Relaxed structures from a DFT study of Pt on Ti's site in BaTiO3 (P4mm)

They can include metastable forms and reference structures, such as a clean host or a free molecule. Learned potentials proposed many of the starting structures, and made any amorphous part.

A periodic cell (Ba26O78PtTi25, charge -1, atomic moments summing to 1 μB), relaxed in r2SCAN:
130
Lattice="11.9159 3.972 0 0 11.9159 -4.1134 3.972 0 12.3402" pbc="T T T"
Ti 1.984 9.929 -2.164
Ti 5.948 9.934 -2.151
Ti 9.927 9.928 -2.152
Ti 9.93 13.906 -2.155
O 5.959 7.944 -2.002
O 1.987 7.956 -2.014
O 3.979 9.924 -2.004
O 7.945 9.927 -2
O 11.916 9.935 -2.005
O 1.984 11.859 -2.029
O 5.965 11.909 -1.999
O 9.923 11.916 -2
O 7.942 13.897 -2.005
O 11.909 13.895 -2.007
O 1.986 1.986 -0.208
Ba 3.947 3.945 -0.03
Ba 7.936 3.968 -0.028
Ba 3.968 7.942 -0.029
Ba 7.939 7.941 -0.027
Ba 11.941 7.918 -0.03
Ba 3.968 11.929 -0.013
Ba 7.935 11.922 -0.02
Ba 11.917 11.915 -0.032
O 5.971 1.982 0.107
O 1.985 5.973 0.099
O 5.95 5.951 0.113
O 9.912 5.956 0.095
O 1.987 9.933 0.121
O 5.953 9.929 0.113
O 9.934 9.925 0.111
O 9.937 13.905 0.112
Ti 1.982 5.952 1.948
Ti 5.954 1.981 1.962
Ti 5.947 5.949 1.957
Ti 9.924 5.953 1.951
Ti 1.984 9.93 1.965
Ti 5.954 9.925 1.962
Ti 9.931 9.922 1.952
Ti 9.927 13.896 1.959
Pt 1.983 1.985 2.061
O 4.027 1.984 2.088
O 1.986 4.028 2.085
O 5.966 3.977 2.111
O 9.917 3.966 2.109
O 3.978 5.965 2.11
O 7.946 5.96 2.104
O 11.855 5.956 2.083
O 1.986 7.941 2.109
O 5.962 7.942 2.102
O 9.922 7.95 2.107
O 3.974 9.927 2.108
O 7.946 9.932 2.104
O 11.912 9.937 2.106
O 5.955 11.903 2.106
O 9.931 11.916 2.104
O 11.922 13.9 2.105
O 13.899 15.872 2.149
Ba 3.971 3.954 4.1
Ba 7.933 3.962 4.094
Ba 11.921 3.978 4.091
Ba 3.971 7.939 4.088
Ba 7.943 7.941 4.083
Ba 11.92 7.934 4.09
Ba 3.986 11.914 4.102
Ba 7.936 11.919 4.084
Ba 11.915 11.91 4.086
O 5.954 5.955 4.224
O 9.929 5.957 4.233
O 5.958 9.905 4.213
O 9.935 9.924 4.228
O 13.899 9.923 4.236
O 9.953 13.896 4.216
O 13.902 13.89 4.234
O 5.953 1.983 4.251
O 1.977 1.986 4.361
Ti 5.949 1.981 6.13
Ti 5.953 5.958 6.074
Ti 9.926 5.953 6.079
Ti 5.954 9.927 6.062
Ti 9.924 9.93 6.071
Ti 13.897 9.921 6.081
Ti 9.923 13.895 6.064
Ti 13.899 13.901 6.076
O 7.959 1.985 6.218
O 5.956 3.983 6.218
O 9.933 3.971 6.222
O 3.972 5.957 6.221
O 7.944 5.958 6.221
Ti 13.896 5.955 6.171
O 5.959 7.94 6.213
O 9.931 7.946 6.226
O 3.974 9.926 6.224
O 7.948 9.927 6.221
O 11.914 9.928 6.225
O 5.959 11.885 6.16
O 9.932 11.912 6.223
O 13.901 11.913 6.23
O 11.925 13.898 6.221
O 3.974 1.986 6.257
O 11.896 5.958 6.258
O 13.898 7.958 6.264
Ba 3.987 3.968 8.216
Ba 7.932 3.961 8.201
Ba 11.905 3.963 8.214
Ba 3.971 7.945 8.2
Ba 7.94 7.943 8.198
Ba 11.904 7.949 8.218
Ba 7.92 11.938 8.2
Ba 11.912 11.916 8.202
O 5.967 1.983 8.276
O 5.958 5.982 8.325
O 9.918 5.957 8.346
O 13.874 5.957 8.339
O 5.96 9.918 8.323
O 9.925 9.934 8.344
O 13.9 9.935 8.348
O 13.903 13.905 8.342
Ti 5.961 1.976 10.241
Ti 5.956 5.951 10.173
Ti 9.921 5.954 10.188
Ti 13.903 5.956 10.197
O 3.937 1.984 10.275
O 7.976 1.982 10.275
O 5.959 4.007 10.273
O 9.928 3.969 10.337
O 13.899 3.969 10.34
O 7.944 5.962 10.339
O 11.906 5.956 10.335
O 13.899 7.946 10.341
Ba 3.996 0.021 12.313

A periodic cell (Ba26O78PtTi25, charge +1, atomic moments summing to 0.9 μB), relaxed in r2SCAN:
130
Lattice="11.9159 3.972 0 0 11.9159 -4.1134 3.972 0 12.3402" pbc="T T T"
Ti 1.999 9.861 -2.161
Ti 5.964 9.925 -2.16
Ti 9.935 9.917 -2.156
Ti 9.969 13.893 -2.164
O 1.982 7.98 -2.007
O 5.951 7.955 -2.001
O 3.962 9.947 -2.003
O 7.942 9.938 -2.004
O 11.916 9.936 -1.998
O 1.981 11.922 -2.004
O 5.95 11.93 -1.999
O 9.929 11.928 -2.003
O 7.926 13.907 -2.01
O 11.911 13.916 -2.004
Ba 3.956 3.952 -0.011
Ba 7.942 3.974 -0.042
Ba 3.975 7.948 -0.028
Ba 7.932 7.947 -0.035
Ba 11.921 7.927 -0.011
Ba 3.984 11.911 -0.015
Ba 7.947 11.909 -0.022
Ba 11.905 11.914 -0.025
O 1.981 1.987 0.082
O 5.972 1.987 0.108
O 1.985 5.975 0.112
O 5.955 5.957 0.124
O 9.913 5.959 0.1
O 1.983 9.93 0.121
O 5.954 9.934 0.126
O 9.928 9.925 0.121
O 9.926 13.902 0.12
Ti 9.859 5.956 1.948
Ti 6.03 1.985 1.95
Ti 1.964 6.022 1.958
Ti 5.915 5.962 1.959
Ti 5.949 9.934 1.966
Ti 9.914 9.931 1.959
Ti 1.981 9.97 1.955
Ti 9.923 13.903 1.961
Pt 1.983 1.986 2.103
O 3.965 1.989 2.106
O 1.985 3.97 2.109
O 5.953 3.969 2.114
O 9.934 3.978 2.111
O 3.976 5.945 2.111
O 7.965 5.954 2.103
O 11.918 5.959 2.107
O 1.987 7.916 2.109
O 5.958 7.933 2.116
O 9.937 7.932 2.112
O 3.969 9.923 2.112
O 7.946 9.922 2.113
O 11.924 9.919 2.112
O 5.955 11.91 2.118
O 9.933 11.908 2.111
O 11.923 13.895 2.11
O 13.902 15.879 2.101
Ba 3.981 3.979 4.103
Ba 7.943 3.971 4.095
Ba 11.898 3.968 4.1
Ba 7.936 7.946 4.094
Ba 3.973 7.95 4.096
Ba 11.898 7.953 4.102
Ba 3.977 11.914 4.096
Ba 7.941 11.914 4.092
Ba 11.907 11.922 4.094
O 1.985 1.984 4.201
O 5.961 1.983 4.233
O 5.96 5.951 4.231
O 9.925 5.957 4.235
O 5.958 9.925 4.24
O 9.929 9.927 4.235
O 13.903 9.928 4.228
O 9.93 13.899 4.236
O 13.904 13.901 4.23
Ti 5.957 1.986 6.065
Ti 5.948 5.958 6.072
Ti 9.916 5.959 6.072
Ti 13.895 5.977 6.125
Ti 5.951 9.926 6.086
Ti 9.917 9.932 6.075
Ti 13.892 9.938 6.064
Ti 9.921 13.894 6.077
Ti 13.898 13.908 6.068
O 3.966 1.979 6.216
O 7.945 1.98 6.226
O 5.955 3.962 6.229
O 9.934 3.967 6.227
O 3.973 5.948 6.223
O 7.946 5.951 6.225
O 11.929 5.952 6.216
O 5.957 7.932 6.225
O 9.933 7.94 6.228
O 13.903 7.931 6.215
O 3.973 9.933 6.228
O 7.946 9.93 6.23
O 11.922 9.926 6.223
O 5.956 11.912 6.225
O 9.93 11.915 6.228
O 13.906 11.914 6.221
O 11.925 13.905 6.22
Ba 3.975 3.967 8.205
Ba 7.942 3.962 8.201
Ba 11.905 3.968 8.207
Ba 3.972 7.931 8.195
Ba 7.944 7.933 8.197
Ba 11.908 7.945 8.206
Ba 7.931 11.931 8.216
Ba 11.924 11.913 8.194
O 9.926 5.957 8.348
O 13.898 5.957 8.297
O 5.955 9.919 8.336
O 9.928 9.935 8.347
O 13.903 9.926 8.347
O 13.905 13.908 8.346
O 5.955 1.984 8.372
O 5.957 5.956 8.355
Ti 5.956 1.962 10.207
Ti 5.958 5.906 10.194
Ti 9.921 5.945 10.184
Ti 13.9 5.955 10.179
O 3.957 1.991 10.325
O 7.946 1.989 10.335
O 5.954 3.988 10.339
O 9.925 3.978 10.34
O 13.905 3.983 10.326
O 7.939 5.965 10.343
O 11.917 5.963 10.323
O 13.901 7.945 10.33
Ba 3.984 0.018 12.325

A periodic cell (Ba26O78PtTi25, charge +3, atomic moments summing to 2.6 μB), relaxed in r2SCAN:
130
Lattice="11.9159 3.972 0 0 11.9159 -4.1134 3.972 0 12.3402" pbc="T T T"
Ti 2.01 9.857 -2.156
Ti 9.929 9.932 -2.154
Ti 9.996 13.898 -2.151
Ti 5.963 9.93 -2.147
O 5.958 7.941 -1.994
O 1.989 7.963 -2.003
O 3.967 9.935 -1.993
O 7.945 9.931 -1.995
O 11.921 9.924 -1.993
O 1.988 11.916 -1.996
O 5.949 11.93 -1.982
O 9.936 11.921 -1.997
O 7.94 13.909 -2
O 11.92 13.909 -1.996
Ba 3.962 3.966 -0.007
Ba 7.94 3.976 -0.027
Ba 3.972 7.946 -0.022
Ba 7.932 7.942 -0.026
Ba 11.915 7.941 -0.008
Ba 3.984 11.896 0.002
Ba 7.954 11.902 -0.013
Ba 11.911 11.907 -0.018
O 5.942 1.987 0.15
O 1.989 5.973 0.117
O 5.955 5.952 0.132
O 9.945 5.955 0.134
O 1.984 9.925 0.132
O 5.96 9.927 0.131
O 9.931 9.916 0.126
O 9.929 13.902 0.121
O 1.983 1.987 0.16
Ti 6.08 1.985 1.985
Ti 1.951 6.026 1.959
Ti 5.885 5.956 1.964
Ti 9.807 5.952 1.978
Ti 5.952 9.92 1.964
Ti 9.913 9.919 1.961
Ti 1.983 9.957 1.959
Ti 9.931 13.889 1.954
Pt 1.986 1.988 2.115
O 3.906 1.986 2.15
O 1.985 3.976 2.115
O 5.942 3.965 2.13
O 9.949 3.983 2.127
O 3.972 5.951 2.117
O 7.956 5.952 2.111
O 11.982 5.961 2.148
O 1.986 7.928 2.117
O 5.957 7.938 2.118
O 9.946 7.928 2.124
O 3.972 9.928 2.113
O 7.954 9.922 2.114
O 11.929 9.924 2.117
O 5.957 11.921 2.11
O 9.932 11.915 2.111
O 11.918 13.903 2.113
Ba 3.974 3.992 4.12
Ba 7.944 3.972 4.106
Ba 11.91 3.96 4.119
Ba 3.97 7.955 4.094
Ba 7.934 7.954 4.094
Ba 11.903 7.967 4.116
Ba 3.977 11.902 4.089
Ba 7.95 11.909 4.082
Ba 11.904 11.924 4.091
O 1.986 1.988 4.18
O 5.95 1.987 4.217
O 5.962 5.961 4.234
O 9.938 5.961 4.225
O 5.961 9.932 4.244
O 9.928 9.934 4.243
O 13.902 9.939 4.241
O 9.92 13.903 4.245
O 13.899 13.904 4.241
Ti 5.968 1.977 6.056
Ti 5.953 5.957 6.069
Ti 9.919 5.955 6.066
Ti 5.955 9.925 6.081
Ti 9.923 9.935 6.077
Ti 13.895 9.942 6.07
Ti 9.922 13.903 6.075
Ti 13.899 13.908 6.072
O 3.957 1.989 6.209
O 7.937 1.991 6.215
O 5.956 3.976 6.223
O 9.934 3.978 6.222
O 13.901 3.974 6.223
O 3.977 5.962 6.224
O 7.954 5.964 6.219
O 11.933 5.964 6.216
Ti 13.899 5.968 6.17
O 5.961 7.946 6.226
O 9.933 7.948 6.23
O 13.901 7.943 6.224
O 3.974 9.938 6.235
O 7.947 9.937 6.236
O 11.92 9.937 6.231
O 5.961 11.924 6.224
O 9.928 11.921 6.238
O 13.905 11.921 6.234
O 11.918 13.905 6.237
Ba 3.975 3.983 8.205
Ba 7.948 3.971 8.196
Ba 11.902 3.967 8.209
Ba 3.978 7.932 8.204
Ba 7.949 7.937 8.207
Ba 11.905 7.953 8.217
Ba 7.941 11.916 8.226
Ba 11.924 11.912 8.211
O 5.956 1.985 8.335
O 13.907 5.958 8.29
O 5.96 9.918 8.345
O 5.966 5.957 8.361
O 9.934 5.956 8.354
O 9.928 9.936 8.362
O 13.905 9.927 8.356
O 13.91 13.911 8.361
Ti 5.957 1.972 10.146
Ti 5.953 5.916 10.194
Ti 9.91 5.956 10.187
Ti 13.892 5.964 10.188
O 3.979 1.983 10.334
O 5.96 3.971 10.339
O 9.929 3.97 10.349
O 13.909 3.982 10.332
O 7.949 5.951 10.347
O 11.94 5.953 10.334
O 13.908 7.927 10.332
O 7.932 1.986 10.352
Ba 3.983 0.005 12.328

A periodic cell (Ba12O36PtTi11, charge +3, net moment 3 μB), relaxed in HSE06 with forces of up to 0.25 eV/Å left:
60
Lattice="-3.972 -7.944 -4.1134 3.972 -7.944 4.1134 -7.944 3.972 4.1134" pbc="T T T"
Ti -6.099 -6.012 -2.18
O -1.959 -11.887 -2.015
O -3.953 -9.917 -2.02
O -5.93 -7.907 -2.011
O -1.981 -7.877 -1.983
O -7.919 -5.96 -2.042
O -3.886 -5.952 -1.977
Pt -1.992 -5.961 -1.993
O -1.966 -4.037 -1.989
O -1.979 -5.953 -0.058
Ba -3.997 -7.961 0.006
Ba -0.025 -7.963 -0.014
Ba -7.951 -3.976 -0.046
Ba -3.983 -3.976 -0.006
O -1.97 -13.894 0.135
O -5.958 -9.928 0.09
O -1.978 -9.934 0.128
O -9.923 -5.956 0.124
O -5.966 -5.95 0.147
O -5.963 -1.977 0.141
O -1.949 -1.977 0.107
Ti -2.06 -10.019 1.94
Ti -6.033 -9.947 1.865
Ti -9.934 -6.081 1.931
Ti -6.044 -5.979 1.939
Ti -5.829 -2.009 1.939
Ti -1.908 -2.037 1.911
O -5.934 -11.923 2.086
O -1.954 -11.894 2.119
O -7.867 -9.924 2.102
O -3.916 -9.919 2.111
O 0.068 -9.918 2.12
O -5.937 -7.925 2.113
O -1.957 -7.853 2.093
O 2.019 -7.941 2.102
O -7.95 -5.948 2.108
O -3.906 -5.933 2.087
O 0.074 -5.938 2.085
O -5.968 -3.951 2.115
O -1.958 -3.927 2.073
O -8.027 -1.989 2.129
O -3.995 -1.976 2.072
O -5.966 0.028 2.089
Ti -2.084 -6.021 2.187
Ba -3.979 -0.008 4.047
Ba -7.95 -7.951 4.091
Ba -4.011 -7.978 4.094
Ba -0.011 -7.962 4.08
O -2.003 -5.952 4.133
Ba -4.01 -3.96 4.07
Ba -0.016 -3.978 4.085
Ba -7.942 -0.008 4.087
O -5.957 -1.975 4.243
O -5.947 -5.958 4.269
O -5.958 -9.938 4.35
Ti -6.041 -1.997 6.046
Ti -2.09 -5.973 6.068
Ti -6.038 -5.846 6.069
O -3.914 -5.957 6.207
Ba -3.969 -3.961 8.194

A periodic cell (Ba12O36PtTi11, charge +2, net moment 2 μB), relaxed in HSE06 with forces of up to 0.24 eV/Å left:
60
Lattice="-3.972 -7.944 -4.1134 3.972 -7.944 4.1134 -7.944 3.972 4.1134" pbc="T T T"
Ti -6.113 -5.972 -2.16
O -1.972 -11.891 -2.011
O -3.964 -9.928 -2.009
O -5.93 -7.925 -1.985
O -1.98 -7.932 -1.991
O -7.919 -5.963 -2.027
Pt -1.985 -5.959 -1.998
O -1.969 -3.983 -1.995
O -3.847 -5.956 -1.947
Ba -3.984 -7.97 -0.003
Ba -7.97 -3.956 -0.034
Ba -3.973 -3.951 -0.015
O -5.964 -9.933 0.116
O -9.919 -5.969 0.133
O -1.978 -5.953 0.062
O -5.958 -5.947 0.131
O -1.961 -1.965 0.137
O -1.962 -13.9 0.161
O -1.984 -9.946 0.155
O -5.977 -1.978 0.156
Ti -2.033 -9.977 1.943
Ti -5.993 -9.939 1.889
Ti -9.913 -6.027 1.92
Ti -5.993 -5.962 1.924
Ti -5.819 -1.985 1.946
Ti -1.903 -1.989 1.925
Ti -2.028 -5.989 1.982
O -5.948 -11.928 2.085
O -1.958 -11.921 2.133
O -7.923 -9.929 2.099
O -3.958 -9.936 2.107
O 0.037 -9.924 2.114
O 2.003 -7.956 2.101
O -5.948 -7.943 2.096
O -1.979 -7.908 2.097
O -7.938 -5.962 2.106
O 0.03 -5.953 2.092
O -3.938 -5.949 2.082
O -1.977 -3.956 2.091
O -5.976 -3.95 2.115
O -3.993 -1.975 2.084
O -5.976 -0.002 2.103
O -8.057 -1.99 2.158
Ba -0.012 -7.938 4.046
Ba -7.925 -11.895 4.076
Ba -7.934 -7.96 4.083
Ba -4.004 -7.959 4.063
Ba -7.955 -4.003 4.098
Ba -3.982 -3.977 4.053
Ba -0.018 -3.986 4.059
Ba -7.94 0.017 4.09
Ba -3.976 -0.002 4.069
O -2.001 -5.962 4.183
O -5.953 -5.946 4.249
O -5.964 -1.981 4.247
O -5.954 -9.934 4.314
Ti -2.091 -5.962 6.015
Ti -6.017 -5.894 6.04
Ti -5.984 -1.992 6.037
O -3.938 -5.954 6.205

A periodic cell (Ba12O36PtTi11), relaxed in HSE06 with forces of up to 0.16 eV/Å left:
60
Lattice="-3.972 -7.944 -4.1134 3.972 -7.944 4.1134 -7.944 3.972 4.1134" pbc="T T T"
Ti -5.986 -5.956 -2.175
O -1.982 -11.909 -2
O -3.974 -9.945 -2.005
O -5.965 -7.956 -1.994
O -1.985 -7.984 -2.004
O -7.929 -5.954 -2.012
O -4.008 -5.964 -1.998
Pt -1.986 -5.959 -2.011
O -1.982 -3.933 -2.005
Ba -3.99 -7.957 -0.033
Ba -3.985 -3.967 -0.038
Ba -7.975 -3.947 -0.029
O -2.001 -13.901 0.137
O -1.981 -9.933 0.138
O -9.926 -5.974 0.136
O -5.964 -5.954 0.14
O -1.989 -5.956 0.087
O -5.941 -1.982 0.128
O -1.98 -1.98 0.134
O -5.958 -9.932 0.159
Ti -1.998 -9.944 1.935
Ti -9.936 -5.975 1.94
Ti -5.98 -5.961 1.936
Ti -5.95 -1.994 1.928
Ti -1.985 -1.982 1.925
Ti -5.966 -9.933 1.957
Ti -2.008 -5.97 1.959
O -5.949 -11.925 2.102
O -1.989 -11.906 2.118
O -7.948 -9.931 2.105
O -3.96 -9.924 2.102
O 0.008 -9.916 2.104
O -5.952 -7.939 2.111
O -1.982 -7.925 2.101
O 1.992 -7.947 2.11
O -7.931 -5.969 2.114
O -3.952 -5.963 2.098
O 0 -5.957 2.094
O -5.946 -3.97 2.113
O -1.987 -3.978 2.101
O -7.9 -1.981 2.103
O -3.977 -1.99 2.103
O -5.943 0.014 2.104
Ba -7.92 -11.883 4.092
Ba -7.924 -7.977 4.092
Ba -4.002 -7.975 4.084
Ba -0.002 -7.94 4.07
Ba -7.945 -3.982 4.073
Ba -3.967 -3.968 4.066
Ba -0.008 -3.972 4.074
Ba -7.942 0.01 4.071
Ba -3.97 -0.001 4.065
O -5.954 -9.933 4.226
O -1.985 -5.958 4.211
O -5.953 -5.94 4.248
O -5.957 -1.982 4.255
Ti -2.009 -5.964 6.034
Ti -5.971 -5.944 6.05
Ti -5.963 -1.987 6.051
O -3.949 -5.947 6.214

A periodic cell (Ba12O36PtTi11, charge -1, net moment 1 μB), relaxed in HSE06 with forces of up to 0.18 eV/Å left:
60
Lattice="-3.972 -7.944 -4.1134 3.972 -7.944 4.1134 -7.944 3.972 4.1134" pbc="T T T"
Ti -5.962 -5.961 -2.171
O -1.99 -11.91 -2.002
O -3.967 -9.94 -2.002
O -1.989 -8.002 -2.034
O -5.963 -7.932 -1.993
O -7.932 -5.95 -2.004
O -4.026 -5.956 -2.016
O -1.983 -3.912 -2.018
Ba -3.978 -7.952 -0.029
Ba -7.972 -3.951 -0.042
Ba -3.958 -3.974 -0.023
O -1.99 -13.894 0.132
O -5.957 -9.915 0.081
O -1.954 -9.923 0.129
O -9.929 -5.974 0.118
O -5.954 -5.925 0.13
O -5.943 -1.996 0.118
O -1.98 -1.989 0.166
O -1.995 -5.964 0.262
Ti -1.988 -9.941 1.94
Ti -9.921 -5.963 1.936
Ti -5.954 -5.969 1.935
Ti -5.96 -2.006 1.93
Ti -5.956 -9.946 2.008
O -3.942 -9.924 2.045
Ti -1.983 -5.98 2.035
Ti -1.974 -1.998 2.003
O -1.984 -11.896 2.116
O 0.015 -9.917 2.115
O -5.959 -7.906 2.055
O 1.987 -7.941 2.121
O -7.941 -5.963 2.107
O 0 -5.96 2.15
O -5.954 -3.957 2.118
Pt -9.93 -1.985 2.053
O -7.89 -1.98 2.076
O -3.989 -1.986 2.109
O -5.948 0.009 2.113
O -1.984 -7.957 2.153
O -3.993 -5.959 2.152
O -1.99 -3.962 2.156
O -5.96 -9.928 3.901
Ba -7.926 -11.895 4.084
Ba -7.92 -7.974 4.073
Ba -4.011 -7.98 4.083
Ba 0.017 -7.959 4.098
Ba -7.956 -3.969 4.071
Ba -3.97 -3.957 4.086
Ba -0.003 -3.961 4.092
Ba -7.961 0.002 4.082
Ba -3.96 -0.012 4.072
O -1.991 -5.985 4.239
O -5.97 -5.938 4.251
O -5.996 -1.983 4.252
Ti -5.975 -5.954 6.061
Ti -2.004 -5.979 6.055
Ti -5.958 -1.986 6.055
O -3.954 -5.947 6.228
O -1.98 -3.993 6.163
O -4.01 -1.985 6.165

A periodic cell (Ba12O36PtTi11, charge -2), relaxed in HSE06 with forces of up to 0.15 eV/Å left:
60
Lattice="-3.972 -7.944 -4.1134 3.972 -7.944 4.1134 -7.944 3.972 4.1134" pbc="T T T"
Ti -5.901 -5.924 -2.152
O -1.997 -11.909 -1.999
O -3.952 -9.926 -2.001
O -1.971 -8.002 -2.034
O -5.95 -7.916 -1.997
O -7.951 -5.957 -1.997
O -4.022 -5.936 -1.999
Pt -1.967 -5.942 -2.033
O -1.974 -3.898 -1.994
Ba -3.924 -11.877 -0.007
Ba -3.926 -7.906 -0.024
Ba -3.913 -3.975 0.011
Ba -0.027 -3.972 -0.013
Ba -7.967 -3.923 -0.035
O -1.964 -13.875 0.142
O -1.923 -9.913 0.139
O -9.923 -5.964 0.109
O -5.945 -5.898 0.132
O -5.953 -2.017 0.128
O -1.972 -1.989 0.168
O -2.065 -6.034 0.465
Ti -9.895 -5.933 1.941
Ti -5.922 -5.923 1.95
Ti -5.968 -1.972 1.948
Ti -5.881 -9.873 1.973
O -3.95 -9.923 2.002
Ti -1.925 -9.902 1.967
O -5.962 -7.911 2.006
O -1.994 -11.909 2.128
O -0.001 -9.934 2.147
O 1.976 -7.934 2.138
O -7.955 -5.969 2.113
O -5.968 -3.971 2.141
O -7.876 -1.977 2.084
O -3.991 -1.991 2.108
Ti -1.95 -1.968 2.065
O -5.951 -0.019 2.133
O -1.983 -8.017 2.234
O -4.058 -5.96 2.236
O -0.002 -5.96 2.218
Ti -1.917 -5.937 2.162
O -1.976 -3.967 2.198
O -6.032 -9.98 3.703
Ba -7.907 -11.883 4.082
Ba -7.885 -7.968 4.072
Ba -4.016 -7.981 4.118
Ba 0.051 -7.972 4.136
Ba -7.959 -3.938 4.087
Ba -3.978 -3.946 4.102
O -1.993 -1.962 4.065
Ba -3.953 0.01 4.069
O -6.027 -1.982 4.245
O -2.014 -6.035 4.269
O -5.995 -5.943 4.282
Ti -5.936 -5.962 6.101
Ti -1.965 -5.934 6.084
O -1.976 -4.04 6.095
Ti -5.915 -1.975 6.057
O -4.054 -1.977 6.097
O -3.977 -5.948 6.252

A periodic cell (Ba12O36PtTi11, charge +1, net moment 1 μB), relaxed in HSE06 with forces of up to 0.16 eV/Å left:
60
Lattice="-3.972 -7.944 -4.1134 3.972 -7.944 4.1134 -7.944 3.972 4.1134" pbc="T T T"
Ti -6.063 -5.958 -2.178
O -1.981 -11.902 -1.999
O -3.961 -9.929 -2.003
O -5.946 -7.939 -1.993
O -1.977 -7.934 -1.993
O -7.923 -5.963 -2.019
O -3.933 -5.96 -1.993
Pt -1.984 -5.96 -2.013
O -1.971 -3.983 -1.999
Ba -3.988 -7.953 -0.024
Ba -3.981 -3.974 -0.039
Ba -7.978 -3.95 -0.024
O -2.001 -13.901 0.139
O -1.982 -9.937 0.143
O -9.924 -5.976 0.147
O -5.967 -5.953 0.143
O -1.987 -5.954 0.088
O -5.94 -1.983 0.129
O -1.972 -1.975 0.134
O -5.962 -9.93 0.155
Ti -2.019 -9.95 1.93
Ti -5.984 -9.935 1.943
Ti -9.922 -6.029 1.94
Ti -5.981 -5.966 1.932
Ti -5.886 -1.991 1.922
Ti -1.951 -1.987 1.914
Ti -2.013 -5.977 1.964
O -5.955 -11.932 2.099
O -1.97 -11.922 2.117
O -7.949 -9.931 2.108
O -3.954 -9.933 2.1
O 0.034 -9.93 2.107
O 1.995 -7.955 2.108
O -5.954 -7.936 2.105
O -1.976 -7.926 2.098
O -7.943 -5.957 2.116
O -3.949 -5.952 2.093
O 0.007 -5.955 2.099
O -5.958 -3.952 2.113
O -1.98 -3.964 2.099
O -7.956 -1.985 2.108
O -3.981 -1.979 2.094
O -5.959 0.002 2.105
Ba -7.916 -11.884 4.099
Ba -7.921 -7.972 4.101
Ba -4.004 -7.971 4.079
Ba -0.015 -7.938 4.056
Ba -7.949 -3.977 4.074
Ba -3.969 -3.968 4.057
Ba -0.021 -3.973 4.07
Ba -7.942 0 4.073
Ba -3.971 -0.003 4.067
O -5.953 -9.934 4.232
O -1.993 -5.958 4.217
O -5.95 -5.938 4.252
O -5.953 -1.98 4.258
Ti -2.054 -5.96 6.032
Ti -5.989 -5.891 6.044
Ti -5.971 -1.989 6.042
O -3.953 -5.96 6.216

A periodic cell (Ba12O36PtTi11, charge +4), relaxed in HSE06 with forces of up to 0.10 eV/Å left:
60
Lattice="-3.972 -7.944 -4.1134 3.972 -7.944 4.1134 -7.944 3.972 4.1134" pbc="T T T"
Ti -6.098 -5.961 -2.167
O -1.971 -11.908 -1.995
O -3.955 -9.924 -2
O -5.942 -7.929 -1.994
O -3.868 -5.955 -1.968
Pt -1.971 -5.955 -1.984
O -7.935 -5.947 -2.018
O -1.959 -4.033 -1.965
O -1.974 -7.877 -1.947
Ba -3.987 -7.941 -0.004
Ba -7.95 -3.957 -0.019
Ba -3.981 -3.945 -0.015
O -5.96 -9.927 0.118
O -1.975 -9.939 0.147
O -1.982 -5.953 0.057
O -5.958 -5.942 0.145
O -1.956 -1.968 0.139
O -1.975 -13.892 0.165
O -9.911 -5.953 0.182
O -5.967 -1.98 0.177
Ti -1.983 -9.967 1.925
Ti -5.978 -9.932 1.88
Ti -5.976 -5.935 1.929
Ti -1.917 -1.952 1.921
Ti -9.92 -6.07 1.96
Ti -1.994 -5.945 2.005
Ti -5.826 -1.976 1.952
O -5.955 -11.913 2.103
O -1.976 -11.911 2.125
O -7.925 -9.923 2.113
O -3.98 -9.924 2.11
O 0.025 -9.93 2.127
O -5.952 -7.945 2.107
O -1.989 -7.924 2.107
O 2 -7.939 2.118
O -7.931 -5.955 2.132
O -3.94 -5.96 2.089
O -0.01 -5.952 2.094
O -5.957 -3.963 2.128
O -1.982 -3.981 2.095
O -3.98 -1.978 2.094
O -5.964 0.012 2.116
O -8.013 -1.988 2.162
Ba -7.91 -11.896 4.102
Ba -7.907 -7.954 4.106
Ba -3.974 -7.965 4.086
Ba -0.013 -7.939 4.069
Ba -7.938 -3.979 4.107
Ba -3.966 -3.973 4.057
Ba -0.014 -3.974 4.075
Ba -7.932 0.018 4.107
Ba -3.962 0.011 4.068
O -1.996 -5.958 4.207
O -5.941 -9.93 4.337
O -5.94 -5.952 4.297
O -5.951 -1.975 4.267
Ti -2.05 -5.97 6.022
Ti -5.946 -1.984 6.04
Ti -5.982 -5.834 6.071
O -3.939 -5.947 6.235

A periodic cell (Ba12O36PtTi11, charge +4, net moment 4 μB), relaxed in HSE06 with forces of up to 0.15 eV/Å left:
60
Lattice="-3.972 -7.944 -4.1134 3.972 -7.944 4.1134 -7.944 3.972 4.1134" pbc="T T T"
Ti -6.114 -5.917 -2.166
O -1.975 -11.907 -2.008
O -3.982 -9.922 -1.99
O -5.934 -7.93 -2.006
O -7.931 -5.951 -2.02
Pt -1.979 -5.948 -1.988
O -1.975 -7.839 -1.941
O -3.858 -5.94 -1.943
O -1.964 -4.057 -1.936
Ba -3.99 -7.955 0.001
Ba -7.947 -3.964 0.002
Ba -3.99 -3.926 0.007
O -5.992 -9.931 0.05
O -1.947 -9.94 0.097
O -1.981 -5.969 0.074
O -5.953 -5.95 0.141
O -1.962 -1.971 0.133
O -1.963 -13.885 0.167
O -9.913 -5.919 0.209
O -5.987 -1.985 0.2
Ti -6.09 -9.931 1.835
Ti -1.854 -9.926 1.907
Ti -5.975 -5.938 1.924
Ti -1.885 -1.886 1.942
Ti -9.876 -6.096 1.992
Ti -2.066 -5.887 1.976
Ti -5.808 -1.978 1.974
O -5.892 -11.862 2.098
O -2.007 -11.902 2.13
O -7.922 -9.928 2.096
O -3.991 -9.943 2.111
O 0.023 -9.947 2.118
O -5.901 -7.992 2.104
O -2.029 -8.031 2.105
O 2.009 -7.954 2.11
O -7.929 -5.975 2.13
O -3.938 -5.972 2.094
O 0.051 -5.985 2.105
O -5.959 -3.991 2.133
O -1.977 -4.045 2.083
O -3.998 -1.98 2.092
O -5.966 0.042 2.125
O -8.041 -1.98 2.178
Ba -7.91 -11.887 4.088
Ba -7.908 -7.962 4.083
Ba -3.967 -7.949 4.094
Ba -0.018 -7.935 4.069
Ba -7.917 -3.984 4.101
Ba -3.977 -3.97 4.051
Ba -0.022 -3.97 4.062
Ba -7.923 0.045 4.116
Ba -3.978 0.018 4.061
O -1.998 -5.959 4.221
O -5.969 -1.978 4.241
O -5.932 -5.984 4.316
O -5.945 -9.918 4.36
Ti -2.042 -5.977 6.027
Ti -6.03 -1.985 6.032
Ti -5.917 -5.817 6.091
O -3.946 -5.932 6.242
